According to MACE-MPA-0 (machine-learned potential), TaNb₂N₃ (tantalum niobium nitride) (Immm, no. 71) (at 6 GPa) has a volume of 11.0 Å³ per atom.
According to rev-vdW-DF2, BiBr₃ (bismuth bromide) (P6₃22, no. 182) (-4.5% biaxial strain in the (0001) plane) has a volume of 32.7 Å³ per atom. When unstrained BiBr3 (C2/m) is measured, the volume is 36.37 Å³/atom (diffraction).
According to PBEsol, famatinite-type Cu₃AsSe₄ (+0.75% uniaxial strain along [001]) has a mean transverse strain of -0.302 %.
According to r2SCAN, Sr2TiRuO6 (P4/mmm) (at 3 GPa) has a volume of 11.9 Å³ per atom.
At the WC level, GaAs (gallium arsenide) (-0.75% biaxial strain in the (001) plane) (remark: doubtful: the gap is so narrow that the bands may be crossed or inverted) shows a computed band gap of 0.07 eV. Measurements on unstrained GaAs (F-43m) find a band gap of 1.43 eV (bulk).
According to GW (G0W0 from PBEsol), rock-salt magnesium selenide has a computed smallest direct gap of 3.817 eV. As measured, MgSe (zinc blende, F-43m) has a band gap of 4.05 eV (300 K).
At the r2SCAN level, SrSn₂Si₂ (strontium tin silicide) (P3̄m1, no. 164) (+2.25% uniaxial strain along [0001]) (remark: doubtful) shows a density of states within about 0.2 eV of the Fermi level of 0.251 states/eV per atom.
According to LDA, CuGaSe2 (P4/mmm) has a density of 6.973 g/cm³, a mean distance to the nearest neighbour of 2.567 Å, a lattice constant a of 3.675 Å, a lattice constant c of 5.135 Å and a shortest distance from Cu to another atom of 2.567 Å. Experimentally, CuGaSe2 (chalcopyrite, I-42d) has a density of 5.56 g/cm³.
At the PBEsol level, PdNiGeSi (Pm, no. 6) shows a computed band gap of 0.00 eV.
At the PBEsol level, the Ru-Al-Co compound RuAl₂Co (Fm3̄m, no. 225) (at 20 GPa) shows a lattice constant a of 5.655 Å, a density of 7.857 g/cm³, a mean distance to the nearest neighbour of 2.449 Å, a shortest distance from Al to its first shell of neighbours of 2.449 Å, a longest distance from Al to its first shell of neighbours of 2.449 Å and a change in volume of -7.875 %.
At the PBEsol level, the Pt-Al compound Pt₂Al₉ (P2₁/c, no. 14) (+1.5% biaxial strain in the (001) plane) shows a density of states within about 0.4 eV of the Fermi level of 0.283 states/eV per atom and a mean in-plane stress, positive in tension of 3.223 GPa.
According to HSE06@PBE, B6N5P (P-62m) (at 4.5 GPa) has a computed band gap of 1.30 eV.
According to PBE+D3(BJ), GaIn₃Se₃S (P3m1, no. 156) (+3% biaxial strain in the (0001) plane, other dimensions held) (remark: doubtful: the gap is so narrow that the bands may be crossed or inverted) has a computed band gap of 0.06 eV.
At the PBEsol level, MgHgAl4O8 (F-43m) shows a computed band gap of 2.43 eV.
At the HSE06 level, ordered SnS₁.₅Se₀.₅ (Pm, no. 6) shows a computed band gap of 1.68 eV.
According to PBE+D3(BJ), CuBiH₄ (copper bismuth hydride) (Cmmm, no. 65) (at 4 GPa) (remark: doubtful) has a lattice constant b of 6.490 Å.
At the PBE level, TiSiC₂ (P6₃mc, no. 186) shows a volume of 11.8 Å³ per atom.
According to PBEsol, face-centered cubic erbium has a density of states within about 0.2 eV of the Fermi level of 8.759 states/eV per atom, a spin polarisation near the Fermi level of -87.06 %, a shear modulus (Hill average) of 12.22 GPa, a Young's modulus (Hill average) of 31.39 GPa, an elastic constant C11 of 29.79 GPa and an elastic constant C12 of 21.53 GPa. Experimentally, Er (A3 (hcp), P63/mmc) has a shear modulus of 29.62 GPa. Experimentally, Er (P63/mmc) has a Young's modulus of 73 GPa.
At the rigid-ion Morse (force field) level, ordered Zr₀.₈Ti₀.₂O₂ (Immm, no. 71) shows a volume of 10.8 Å³ per atom.
At the PBE level, tetragonal potassium hexabromotellurate shows a volume of 36.6 Å³ per atom. As measured, K2TeBr6 (Fm-3m) has a volume of 34.47 Å³/atom (diffraction).
According to r2SCAN, WMo (Cmmm) (+2.4% biaxial strain in the (100) plane, other dimensions held) (remark: without LO-TO splitting) has a highest zone-center phonon of 217 cm⁻¹.
According to PET-OMat-S (machine-learned potential), PbSiGe2 (P-4m2) has a volume of 27.2 Å³ per atom.
According to PBEsol, the Ta-Pt-Al compound TaPtAl₂ (I4/mmm, no. 139) (on the lattice of TaNiAl2) has a density of states within about 0.2 eV of the Fermi level of 0.487 states/eV per atom and a mean Fermi velocity of 4.146 10⁵ m/s.
At the PBEsol level, LiNbO3 (P21/c) (+3% uniaxial strain along [010]) (remark: doubtful) shows an electron effective mass of 2.80 electron masses.
According to rVV10, YScCl₆ (yttrium scandium chloride) (R3, no. 146) has a computed band gap of 3.84 eV.
According to MACE-MPA-0 (machine-learned potential), ordered Mg₀.₅Zn₀.₅O (P3m1, no. 156) (+3% biaxial strain in the (11-20) plane, other dimensions held) (remark: without LO-TO splitting) has a highest zone-center phonon of 468 cm⁻¹.
At the r²SCAN+D3(BJ) level, MgSiP₂ (magnesium silicon phosphide) (P3m1, no. 156) shows a volume of 21.0 Å³ per atom. When MgSiP2 (I-42d) is measured, the volume is 20.65 Å³/atom (diffraction).
At the PBE+U level, NaCa₂Co₃O₆ (sodium calcium cobalt oxide) (Fmmm, no. 69) shows a volume of 12.3 Å³ per atom.
According to r2SCAN, PbTi₂ZrO₆ (lead titanium zirconium oxide) (P4/mmm, no. 123) has a computed band gap of 0.00 eV.
At the PBEsol level, RuGa (Pm-3m) (on the lattice of RuSi) shows a density of states within about 0.2 eV of the Fermi level of 0.787 states/eV per atom, a mean Fermi velocity of 5.254 10⁵ m/s, a shear modulus (Hill average) of 138.9 GPa, a Young's modulus (Hill average) of 365.9 GPa, an elastic constant C12 of 267.2 GPa and an elastic constant C44 of 175.8 GPa.
According to PBEsol, chalcopyrite magnesium silicon nitride (at 5 GPa) has a volume of 10.5 Å³ per atom.
According to PBEsol, NaLaTi₂O₆ (sodium lanthanum titanate) (P4/mmm, no. 123) has a computed band gap of 1.90 eV.